* Ti3Cr3SnGeSi in #174: r2SCAN G-modulus 80 GPa, modulus of elasticity in tension 195 GPa
* rubidium tetrachloromanganate(II) in #139: r2SCAN+U+rVV10 average volume per atom 28.9 Å^3/atom; vs lab value: volume 29.40 Å³/atom (diffraction)
* Cr-Ir compound CrIr2 in #139: r2SCAN average volume per atom 13.8 Å^3/atom
* ZrRuO4 in P21/c: r2SCAN theoretical energy gap 0.41 eV
* SrAuSnF7 in Cmme: r2SCAN density 5.18 g/cm³, energy relative to the most stable decomposition products 98 meV per atom, E_coh 4.19 eV/atom
* MnIn2AlO6 in P-6m2: r2SCAN incompressibility 200 GPa
* cadmium telluride: HSE06+D3 average volume per atom 33.4 Å^3/atom; vs lab value: volume 34.01 Å³/atom (diffraction)
* ZnGaSe2 (zinc gallium selenide) in #164: r2SCAN+rVV10 theoretical minimum direct band gap 0.67 eV
* Mg3V7Si5O20(001) surface in #12: r2SCAN+U (remark: may be polar) surface energy γ 1.88 J/m2
* GaB in P-3: r2SCAN E_f 0.25 eV/atom
* Ba2LaGaS5 (barium lanthanum gallium sulfide) in #57: r2SCAN E_f -2.08 eV/atom
* B28C3 in #1: r2SCAN E_f -0.04 eV/atom
* TiGeO2 in #2: r2SCAN+U average volume per atom 14.3 Å^3/atom
* AgCuAl2S4 (silver copper aluminum sulfide) in #82: r2SCAN average volume per atom 19.7 Å^3/atom
* La2Cu2Tc3O10 (lanthanum copper technetium oxide) in #14, (100) facet: r2SCAN+U VBM depth below vacuum 5.54 eV
* Na2MgSc2Te5 in P3m1: r2SCAN+rVV10 average volume per atom 29.4 Å^3/atom
* MoGaSi (molybdenum gallium silicide) in #43: r2SCAN E_f -0.26 eV/atom
* Cu2ZnFeAl3Te8(001) surface in #35: r2SCAN+rVV10 surface energy γ 0.42 J/m2
* Tl2Sb2SeS3(210) surface in #2: r2SCAN surface energy γ 0.12 J/m2
* Fe2HfO5 (iron hafnium oxide) in #2: r2SCAN+U magnetic moment per atom 0.00 μB per atom
* Ga3Br5 in P1: r2SCAN+rVV10 E_f -0.74 eV/atom
* NiRuTaO6 in Pmmm: r2SCAN+U maximum magnetic moment on an individual atom 1.67 μB, μ_0M 0.00 T
* Ca-Cu compound CaCu in #194, NSP calculation: r2SCAN E_f -0.10 eV/atom
* TiTaNb4Mn9Sn5 in #82: r2SCAN G-modulus 49 GPa, modulus of elasticity in tension 130 GPa